Computed values

Compound & Space group & Case & measured & Theory & Remark & Result \\
\hline
Ba$_2$ScAgO$_4$ & P4/mmm & - & - & MACE-MPA-0+D3(BJ) (machine-learned potential) & - & C$_{44}$ 9.16 GPa; ν (Hill average) 0.346 \\
Rb$_3$AgMg$_4$Sb$_4$ & I4mm & - & - & MS-B86bl & - & volume 35 Å3/atom \\
HfZrMoGa & P4mm & - & - & GGA-PBEsol & - & volume 18 Å3/atom \\
RbCsSc$_2$Se$_4$ & P$\bar{6}$m2 & - & - & PET-MAD-S 1.6 (machine-learned potential) & - & softest optical mode frequency at q = 0 (negative if unstable) 41.29 cm⁻¹ \\
Mg$_2$Hf$_2$AsP$_3$ & Pm & - & - & r²SCAN & - & ΔE$_f$ -1.0 eV/atom \\
BaCaIrGa & R3m & - & - & GGA-PBEsol & - & electron-phonon resistivity at 300 K 88 uOhm cm \\
HfMnAu$_4$ & C2/m & +4.5% [010]/[100] shear strain & - & HSE06 & - & calculated E$_g$ 0.0 eV \\
VTl2F4 & I4/mmm & +2.4% biaxial strain in the (001) plane & - & HISS & - & magnetization M 0.4 μB/atom \\
RuCu$_3$ & I4/mmm & - & - & GGA-PBEsol & without LO-TO splitting & highest-frequency Γ mode without LO–TO splitting 263 cm⁻¹ \\
Ba4SrAu2S2O6 & C2/m & - & - & LDA & doubtful: it includes the strain energy of another functional's geometry & ΔE$_f$ -2.0 eV/atom \\
TiMo$_2$Sb & P4$_2$/mmc & - & - & r²SCAN & - & ΔE$_f$ -0.2 eV/atom \\
A15 vanadium-gallium & Pm$\bar{3}$n & (001) plane strained biaxially by +3%, remaining dimensions unchanged & - & GGA-PBEsol & without LO-TO splitting & highest-frequency Γ mode without LO–TO splitting 241 cm⁻¹ \\
CaPtGaAl$_2$ & I4mm & - & - & GGA-PBEsol & - & softest optical mode frequency at q = 0 (negative if unstable) 99.99 cm⁻¹; ab-plane electron-phonon resistivity at 300 K 12.84 uOhm cm; c-axis electron-phonon resistivity at 300 K 11.65 uOhm cm; λ 0.368; electronic MFP λ$_e$ (T = 300 K) 10.06 nm \\
β1-Cu3Al & Fm-3m & +2% uniaxial strain along [001] & - & HSE06 & - & volume 13 Å3/atom \\
ordered AuIn$_{0.2}$Al$_{0.8}$ & P4/mmm & - & - & r²SCAN & - & volume 17 Å3/atom \\
h-BN & P63/mmc & +0.5% uniaxial strain along [11-20] & - & GFN1-xTB (tight binding) & - & strain energy 0.552 meV/atom; longitudinal stress in uniaxial tension (+) or compression (−) 3.791 GPa \\
Cu$_3$Al$_5$ & P$\bar{6}$m2 & - & - & GGA-PBEsol & - & density of states within about 0.2 eV of the Fermi energy 0.266 states/eV per atom \\
Ta3B2 & P4/mbm & - & - & WC & - & density of states within about 0.2 eV of the Fermi energy 0.265 states/eV per atom \\
Pt$_7$Ga & Fm$\bar{3}$m & - & - & HSEsol & doubtful & density of states within about 0.2 eV of the Fermi energy 0.927 states/eV per atom \\
Au$_2$GeSSe$_2$ & Imm2 & - & - & HSEsol & - & calculated E$_g$ 0.0 eV \\
Cd$_3$ZnS$_2$Te$_2$ & P3m1 & pressure: 4.5 GPa & - & Stillinger-Weber (force field) & - & softest optical mode frequency at q = 0 (negative if unstable) 44.89 cm⁻¹ \\
Ba3PbSn2O9 & P-3m1 & - & - & mBEEF & doubtful: it includes the strain energy of another functional's geometry & ΔE$_f$ -2.3 eV/atom \\
Nb6MoRh & Cmmm & - & - & HSE06 & - & calculated E$_g$ 0.0 eV \\
Sr$_4$Rh$_4$PbSi$_3$ & I4mm & - & - & GGA-PBEsol & - & bulk modulus B 34 GPa \\
SrCu$_3$Zn$_2$ & P6/mmm & - & - & r²SCAN & - & electron-phonon resistivity at 300 K 9 uOhm cm \\
LaAu$_2$Cd$_2$ & I4/mmm & - & - & GGA-PBEsol & - & theoretical density 11.08 g/cc; mean nearest-neighbor separation 2.862 Å; unit-cell edge length a 4.167 Å; Cd-site bond length averaged over the 8 nearest neighbours 2.890 Å \\
Ga$_4$Al$_2$N$_4$SbP & Cm & - & - & optB86b-vdW & - & density of states within about 0.4 eV of the Fermi energy 0.096 states/eV per atom \\
ordered W$_{0.5}$Mo$_{0.5}$O$_2$ & Cmmm & ε_[001] = -2.25%, uniaxial & - & LDA & - & calculated E$_g$ 0.0 eV \\
Ag3AsO4 & R3c & - & Ag3AsO4 (P-43n): volume = 14.31 Å³/atom (diffraction) & MACE-MPA-0 (machine-learned potential) & - & volume 15 Å3/atom \\
titanium orthosilicate & Cmmm & - & - & rigid-ion Morse (force field) & - & VRH shear modulus G 128.8 GPa; E$_{Hill}$ 333.0 GPa; ν (Hill average) 0.293; polycrystalline longitudinal sound velocity 10.31 km/s; isotropic aggregate V$_S$ 5.581 km/s; Θ$_D$ (elastic) 879.6 K \\
AgGa2PSe2 & I-4m2 & - & - & PET-MAD-S 1.6 (machine-learned potential) & - & VRH shear modulus G 24.13 GPa; E$_{Hill}$ 63.85 GPa; C$_{11}$ 103.7 GPa; C$_{12}$ 25.15 GPa; C$_{13}$ 47.28 GPa; C$_{33}$ 95.83 GPa \\
cubic dimagnesium silicide & - & (110) in-plane biaxial strain of +3% & unstrained Mg2Si (Fm-3m): smallest direct gap = 2.17 eV (roughly, at 77 K, by reflectivity) & rSCAN & - & calculated E$_g$ (direct) 1.907 eV \\